Q: What does CHGNet 0.3.0+D3(BJ) (machine-learned potential) give for wurtzite aluminium antimonide (+2.25% biaxial strain parallel to (0001))?
A: The atomic volume is 29.3 Å³/atom.
As measured, unstrained AlSb (F-43m) has a volume of 28.86 Å³/atom (diffraction).

Task: estimate the PBE result for In2O [Pn-3m].
Answer: atomic volume 23.0 Å³/atom

Q: What does PBE give for monoclinic VHf₂TaC₂ [Cm]?
A: The atomic volume is 14.5 Å³/atom.

Q: What does WC give for cubic AuNa₃ [Fm3̄m]?
A: The atomic volume is 23.9 Å³/atom.

Q: What does r²SCAN+D3(BJ) give for rhombohedral LuYSe₂F₂ [R3̄m] (-0.8% biaxial strain parallel to (0001))?
A: The atomic volume is 20.0 Å³/atom.

Task: estimate the PBE result for CuPt-ordered InAs₀.₅Sb₀.₅.
Answer: atomic volume 33.4 Å³/atom

Task: estimate the PBE+D3(BJ) result for monoclinic ordered Hf₀.₅Zr₀.₅Se₁.₂₅Te₀.₇₅ [Pm] (+2.4% biaxial strain parallel to (100)).
Answer: atomic volume 27.0 Å³/atom

Task: estimate the MACE-MPA-0 (machine-learned potential) result for rhombohedral ordered In₁.₅Al₀.₅O₃ [R3] (-2.4% biaxial strain parallel to (101̄0)).
Answer: atomic volume 11.6 Å³/atom

Task: estimate the PET-OMAD-S (machine-learned potential) result for hexagonal MoZrN₂ [P6̄m2] (+1% biaxial strain parallel to (0001)).
Answer: atomic volume 12.7 Å³/atom

Q: What does r2SCAN give for ZrFe6Ge6 [P6/mmm] (+1.2% biaxial strain in the (11-20) plane)?
A: The atomic volume is 14.2 Å³/atom.
Experiment gives unstrained ZrFe6Ge6 (P6/mmm) a volume of 13.59 Å³/atom (diffraction).

Task: estimate the SevenNet-0 (machine-learned potential) result for monoclinic AlCuSSe [Cc].
Answer: atomic volume 20.4 Å³/atom

Q: What does PBEsol give for rhombohedral Ti₂BiLiO₆ [R3]?
A: The atomic volume is 11.3 Å³/atom.

Q: What does PBE+D3(BJ) give for rhombohedral distrontium nitride (Sr₂N) [R3̄m]?
A: The atomic volume is 28.6 Å³/atom.

Task: estimate the r2SCAN result for wurtzite zinc monoselenide [P6₃mc].
Answer: atomic volume 22.6 Å³/atom
Experiment gives ZnSe (P63mc) a volume of 22.39 Å³/atom (diffraction).

Task: estimate the r2SCAN result for GaAl3N4 [Cm] (P3m1 order).
Answer: atomic volume 10.6 Å³/atom

Q: What does PBE give for InCu2 [P-3m1]?
A: The atomic volume is 16.3 Å³/atom.

Q: What does PBEsol give for NaYbSe2 [R-3m]?
A: The atomic volume is 24.1 Å³/atom.
When it is measured, the volume is 24.67 Å³/atom (298 K, diffraction).

Task: estimate the PBEsol result for trigonal ordered Mg₀.₇₅Zn₀.₂₅O [P3m1] (+3% biaxial strain parallel to (112̄0)).
Answer: atomic volume 12.3 Å³/atom

Q: What does WC give for rhombohedral ordered ScIn₀.₅Al₀.₅O₃ [R3] (at p = 6 GPa)?
A: The atomic volume is 10.8 Å³/atom.

Task: estimate the GFN1-xTB (tight binding) result for monoclinic Al₂GaBAs₄ [Cm] (+1.6% axial strain in the [100] direction).
Answer: atomic volume 20.0 Å³/atom

Task: estimate the r2SCAN result for orthorhombic VTi₂ZrSi₄ [Pmmm] (at p = 6 GPa).
Answer: atomic volume 14.3 Å³/atom

Q: What does PET-OMAD-S (machine-learned potential) give for monoclinic ordered Hf₀.₂₅Ti₀.₇₅O₂ [P2] (+1.5% biaxial strain parallel to (001))?
A: The atomic volume is 10.8 Å³/atom.

Task: estimate the PBEsol result for Sb5Al2P2As5 [R3m].
Answer: atomic volume 29.0 Å³/atom

Task: estimate the EAM (force field) result for CsCl-type AuTi.
Answer: atomic volume 18.1 Å³/atom
Measurements on it find a volume of 17.23 Å³/atom (diffraction).

Task: estimate the rigid-ion Morse (force field) result for tetragonal ordered Li₂Zr₀.₅Ti₀.₅SiO₅ [P4mm] (+2.4% biaxial strain parallel to (001)).
Answer: atomic volume 10.7 Å³/atom

Q: What does PBE give for rhombohedral NbTi₃Li₂O₈ [R3̄m]?
A: The atomic volume is 11.1 Å³/atom.

Q: What does SevenNet-l3i5 (machine-learned potential) give for orthorhombic InSbTe₃ [Amm2]?
A: The atomic volume is 36.3 Å³/atom.

Task: estimate the PET-MAD-S 1.6 (machine-learned potential) result for luzonite AlGa3As4 [P-43m].
Answer: atomic volume 22.8 Å³/atom

Q: What does SevenNet-l3i5 (machine-learned potential) give for tetragonal Al₃NiW [I4mm] (at p = 10 GPa)?
A: The atomic volume is 13.2 Å³/atom.

Task: estimate the PET-OMAD-S (machine-learned potential) result for orthorhombic ordered Hf₀.₅Zr₀.₅O₂ [Pmmn].
Answer: atomic volume 11.0 Å³/atom

Task: estimate the PBE result for monoclinic ordered Sc₀.₂Ga₀.₄Al₀.₄N [C2/m].
Answer: atomic volume 9.6 Å³/atom

Task: estimate the PET-MAD-S 1.6 (machine-learned potential) result for tetragonal AlCuPt₂ [P4/mmm] (-1% biaxial strain parallel to (100)).
Answer: atomic volume 13.7 Å³/atom